GGA-PBEsol predicts that CoFe2 (space group Fmmm, orthorhombic) (under biaxial strain of +0.75% in the (010) plane) has an average DOS within approximately ±0.2 eV of the Fermi level of 0.781 states/eV per atom, a mean carrier speed at the Fermi energy of 3.582 10⁵ m/s, an electron spin polarization in an energy window around E_F of -31.62 %, a maximum local spin moment of 2.441 Bohr magnetons, an E_strain of 1.467 meV per atom and a half-trace of the in-plane stress tensor (compression negative) of 3.052 GPa.
PET-OMat-S (machine-learned potential) predicts that Sc5Ga2N7 (space group R-3m) has a bulk modulus B of 195 GPa.
As measured, TiO2 (Pbcn) has an optical gap of 3.18 eV (nanostructure, roughly, taken as an indirect gap, at an unstated temperature, by EELS and diffuse reflectance, on a nanocrystalline powder). HSE gives columbite titanium dioxide (uniaxially strained by -3% along [010]) a calculated E_g of 4.03 eV.
GGA-PBEsol gives N8SnTi5 (space group R-3m, rhombohedral) (in the SnGe5N8 lattice) a CBM effective mass of 0.41 m_e.
GGA-PBE gives C3Nb4Si (space group P6_3/mmc, hexagonal) (remark: doubtful) an average DOS within approximately ±0.4 eV of the Fermi level of 0.400 states/eV per atom.
r²SCAN gives NiSe2Zn (space group R-3m, rhombohedral) (under biaxial strain of -2.4% in the (0001) plane) an average volume per atom of 16.5 A^3/atom.
RPBE gives Co3F4O2 (space group Pmn2_1, orthorhombic) (remark: not the ground state) a maximum local spin moment of 2.577 Bohr magnetons.
GGA-PBEsol predicts that Al2BiLaO6 (space group I-42m, tetragonal) has a CBM effective mass of 0.29 m_e.